Computed values

As measured, CdCl2 (hexagonal, R-3m) has a density of 4.05 g/cm³. Calculations on cadmium dichloride (P4̄m2) with PBE+D3(BJ) yield a volumetric mass density of 3.572 g cm⁻³, a ⟨dNN⟩ of 2.496 angstrom, a length of lattice vector a of 4.048 angstrom and a shortest Cd nearest-neighbor distance of 2.496 angstrom.
Calculations on V2TaNbS8 (C2/m) with DFT-LDA yield a volumetric mass density of 5.173 g cm⁻³, a ⟨dNN⟩ of 2.324 angstrom, a length of lattice vector a of 10.56 angstrom, a b of 6.387 angstrom, a lattice parameter c of 6.016 angstrom and an angle β between the conventional lattice vectors a and c of 90.37 °.
When PtSi (Pnma) is measured, the density is 12.4 g/cm³ (300 K) and a = 5.577 Å (diffraction, on the paper's own axes). Calculations on orthorhombic PtSi (Pnma) with DFT (PBEsol) yield a volumetric mass density of 12.39 g cm⁻³, a ⟨dNN⟩ of 2.426 angstrom, a length of lattice vector a of 5.583 angstrom, a b of 3.608 angstrom, a lattice parameter c of 5.941 angstrom and a mean distance between the platinum site and the 10 closest atoms of 2.669 angstrom.
Calculations on Pb4SSe3 (P4/mmm) with r2SCAN+rVV10 yield a volumetric mass density of 8.026 g cm⁻³, a ⟨dNN⟩ of 3.025 angstrom, a length of lattice vector a of 4.311 angstrom, a lattice parameter c of 12.22 angstrom and a shortest Pb nearest-neighbor distance of 2.994 angstrom.
With DFT (PBEsol), we obtain for AgB₂Co (Amm2) a volumetric mass density of 7.986 g cm⁻³, a ⟨dNN⟩ of 1.918 angstrom, a length of lattice vector a of 2.978 angstrom, a b of 3.038 angstrom, a lattice parameter c of 8.659 angstrom and an average first-shell bond length around the Ag site of 2.280 angstrom.
With r2SCAN meta-GGA, we obtain for Al₃La₂LuO₉ (Cmmm) a volumetric mass density of 7.157 g cm⁻³, a ⟨dNN⟩ of 2.015 angstrom, a length of lattice vector a of 5.298 angstrom, a b of 15.87 angstrom, a lattice parameter c of 3.741 angstrom and a mean distance between the lutetium site and the 12 closest atoms of 2.612 angstrom.
Calculations on NbO₈V₃ (Cm) (AFM, alternating (010) planes) with DFT (PBEsol) yield a volumetric mass density of 4.428 g cm⁻³ and a ⟨dNN⟩ of 1.843 angstrom.
Calculations on O₂PbZn (P4mm) with rev-vdW-DF2 yield a volumetric mass density of 7.724 g cm⁻³, a ⟨dNN⟩ of 2.118 angstrom, a length of lattice vector a of 4.009 angstrom, a lattice parameter c of 4.074 angstrom and a mean distance between the lead site and the 4 closest atoms of 2.374 angstrom.
Experiment gives unstrained ScN (cubic, Fm-3m) a density of 4.21 g/cm³ (theoretical (fully dense) density). With DFT (PBEsol), we obtain for rock-salt scandium(III) nitride (Fm3̄m) (-3% biaxial strain parallel to (001)) a volumetric mass density of 4.604 g cm⁻³, a ⟨dNN⟩ of 2.166 angstrom, a shortest N–X distance (X in the first shell) of 2.166 angstrom, a longest N–neighbour distance in the first coordination sphere of 2.267 angstrom and a strain perpendicular to the (001) plane of 1.564 %.
Experimentally, Mg2As2O7 (C2/m) has a density of 3.982 g/cm³ (thortveitite type, directly measured density) and a = 6.567, b = 8.524, c = 4.739 Å (X-ray diffraction, on the paper's own axes). Calculations on thortveitite-type magnesium diarsenate with DFT (PBE) yield a volumetric mass density of 3.813 g cm⁻³, a ⟨dNN⟩ of 1.777 angstrom, a length of lattice vector a of 6.614 angstrom, a b of 8.675 angstrom, a lattice parameter c of 4.842 angstrom and an angle β between the conventional lattice vectors a and c of 103.3 °.
Calculations on GaHf₂Rh (Pmmm) with DFT (PBEsol) yield a volumetric mass density of 12.77 g cm⁻³, a ⟨dNN⟩ of 2.830 angstrom, a length of lattice vector a of 3.095 angstrom, a b of 3.643 angstrom, a lattice parameter c of 6.107 angstrom and a mean distance between the hafnium site and the 12 closest atoms of 2.916 angstrom.
With DFT (PBE), we obtain for As₃In₄P (Amm2) a volumetric mass density of 5.155 g cm⁻³, a ⟨dNN⟩ of 2.633 angstrom, a length of lattice vector a of 4.333 angstrom, a b of 8.673 angstrom, a lattice parameter c of 12.26 angstrom and a mean distance between the indium site and the 4 closest atoms of 2.655 angstrom.
Calculations on O₆Pb₂SnTi (Fm3̄m) (-2% [110] uniaxial strain) with DFT (PBE) yield a volumetric mass density of 8.520 g cm⁻³, a ⟨dNN⟩ of 2.138 angstrom, a shortest Pb–X distance (X in the first shell) of 2.764 angstrom, a longest Pb–neighbour distance in the first coordination sphere of 2.963 angstrom and an average lateral strain of 0.763 %.
With DFT (PBEsol), we obtain for delafossite AlAuO₂ (R3̄m) (relaxed from C2/m) a volumetric mass density of 9.600 g cm⁻³, a ⟨dNN⟩ of 1.966 angstrom, a length of lattice vector a of 2.898 angstrom, a lattice parameter c of 18.26 angstrom and a shortest Au nearest-neighbor distance of 2.098 angstrom.
Calculations on Cr₄MgSe₈ (R3m) with DFT (PBE) yield a volumetric mass density of 5.146 g cm⁻³, a ⟨dNN⟩ of 2.528 angstrom, a length of lattice vector a of 7.284 angstrom, a lattice parameter c of 18.20 angstrom and an average first-shell bond length around the Se site of 2.556 angstrom.
Calculations on HfN₂Nb (P3m1) with DFT (PBE) yield a volumetric mass density of 8.815 g cm⁻³, a ⟨dNN⟩ of 2.058 angstrom, a length of lattice vector a of 3.320 angstrom and a lattice parameter c of 5.909 angstrom.
With DFT (PBE), we obtain for Cl₆Cs₂GePb (P4/mmm) a volumetric mass density of 3.680 g cm⁻³, a ⟨dNN⟩ of 2.937 angstrom, a length of lattice vector a of 5.570 angstrom, a lattice parameter c of 11.03 angstrom and a mean distance between the chlorine site and the 2 closest atoms of 2.776 angstrom.
Calculations on BeHgS₂ (P4/mmm) with DFT (PBE) yield a volumetric mass density of 6.364 g cm⁻³, a ⟨dNN⟩ of 2.570 angstrom, a length of lattice vector a of 3.728 angstrom, a lattice parameter c of 5.140 angstrom and a mean distance between the beryllium site and the 6 closest atoms of 2.614 angstrom.
When SnS2 (berndtite, P-3m1) is measured, the density is 4.5 g/cm³ (synthetic). With DFT (PBE), we obtain for stannic sulfide (I4̄2d) a volumetric mass density of 3.277 g cm⁻³, a ⟨dNN⟩ of 2.435 angstrom, a length of lattice vector a of 6.129 angstrom, a lattice parameter c of 9.865 angstrom and a mean distance between the tin site and the 4 closest atoms of 2.435 angstrom.
Calculations on Pa3Sb4 (I-43d) (+0.5% uniaxial strain along [110]) with r2SCAN meta-GGA yield a volumetric mass density of 10.23 g cm⁻³, a ⟨dNN⟩ of 3.121 angstrom, a shortest Sb–X distance (X in the first shell) of 3.119 angstrom, a longest Sb–neighbour distance in the first coordination sphere of 3.453 angstrom and an average lateral strain of -0.147 %.
Calculations on HfNb (R3̄m) with DFT (PBEsol) yield a volumetric mass density of 11.45 g cm⁻³, a ⟨dNN⟩ of 3.020 angstrom, a length of lattice vector a of 3.041 angstrom, a lattice parameter c of 14.74 angstrom and a shortest Nb nearest-neighbor distance of 3.020 angstrom.
When ZrSiO4 (α, I41/amd) is measured, the density is 4.7 g/cm³. With r2SCAN meta-GGA, we obtain for zirconium(IV) silicate (P4̄m2) a volumetric mass density of 4.927 g cm⁻³, a ⟨dNN⟩ of 1.869 angstrom, a length of lattice vector a of 3.305 angstrom, a lattice parameter c of 5.655 angstrom and a mean distance between the silicon site and the 4 closest atoms of 1.797 angstrom.
With DFT (PBE), we obtain for TcN (Fm-3m) a volumetric mass density of 9.351 g cm⁻³, a ⟨dNN⟩ of 2.150 angstrom, a length of lattice vector a of 4.300 angstrom and a shortest Tc nearest-neighbor distance of 2.150 angstrom.
Calculations on CoSi₄W (P4/mmm) with DFT (PBEsol) yield a volumetric mass density of 7.074 g cm⁻³, a ⟨dNN⟩ of 2.337 angstrom, a length of lattice vector a of 3.523 angstrom, a lattice parameter c of 6.716 angstrom and a mean distance between the tungsten site and the 8 closest atoms of 2.592 angstrom.
Calculations on Cd₂MgSe₅Zn₂ (C2/m) with DFT (PBE) yield a volumetric mass density of 5.977 g cm⁻³, a ⟨dNN⟩ of 2.693 angstrom, a length of lattice vector a of 12.39 angstrom, a b of 5.585 angstrom, a lattice parameter c of 8.755 angstrom and an angle β between the conventional lattice vectors a and c of 134.7 °.
Experiment gives HfH2 (I4/mmm) a density of 11.4 g/cm³. Calculations on fluorite hafnium(II) hydride (Fm3̄m) with DFT (PBEsol) yield a volumetric mass density of 11.75 g cm⁻³, a ⟨dNN⟩ of 2.023 angstrom, a length of lattice vector a of 4.672 angstrom and a mean distance between the hafnium site and the 8 closest atoms of 2.023 angstrom.
Calculations on L10 NiPt (P4/mmm) with DFT (PBEsol) yield a volumetric mass density of 16.43 g cm⁻³, a ⟨dNN⟩ of 2.604 angstrom, a length of lattice vector a of 2.678 angstrom, a lattice parameter c of 3.575 angstrom and a mean distance between the platinum site and the 12 closest atoms of 2.629 angstrom.
Calculations on S₃SeSnZr (P3m1) with PBE+D3(BJ) yield a volumetric mass density of 4.692 g cm⁻³, a ⟨dNN⟩ of 2.591 angstrom, a length of lattice vector a of 3.678 angstrom, a lattice parameter c of 11.63 angstrom and a mean distance between the zirconium site and the 6 closest atoms of 2.620 angstrom.
As measured, GeTe (R3m) has a density of 6.14 g/cm³. With rev-vdW-DF2, we obtain for GeTe (P63mc) a volumetric mass density of 4.860 g cm⁻³, a ⟨dNN⟩ of 2.818 angstrom, a length of lattice vector a of 5.057 angstrom, a lattice parameter c of 6.177 angstrom and a shortest Ge nearest-neighbor distance of 2.818 angstrom.
With DFT (PBE), we obtain for Ba₄BiSb (Cmmm) a volumetric mass density of 5.355 g cm⁻³, a ⟨dNN⟩ of 3.603 angstrom, a length of lattice vector a of 7.549 angstrom, a b of 19.16 angstrom and a lattice parameter c of 7.549 angstrom.
When SrO (Fm-3m) is measured, the density is 5.1 g/cm³ (cubic, 298 K) and a = 5.14 Å (rock salt, 298 K). With DFT (PBEsol), we obtain for B1 strontium monoxide a volumetric mass density of 5.089 g cm⁻³, a ⟨dNN⟩ of 2.567 angstrom, a length of lattice vector a of 5.133 angstrom and a mean distance between the oxygen site and the 6 closest atoms of 2.567 angstrom.
With DFT (PBE), we obtain for CuO₅Zn₄ (R3m) a volumetric mass density of 5.485 g cm⁻³, a ⟨dNN⟩ of 1.990 angstrom, a length of lattice vector a of 3.263 angstrom, a lattice parameter c of 39.90 angstrom and a mean distance between the copper site and the 4 closest atoms of 1.989 angstrom.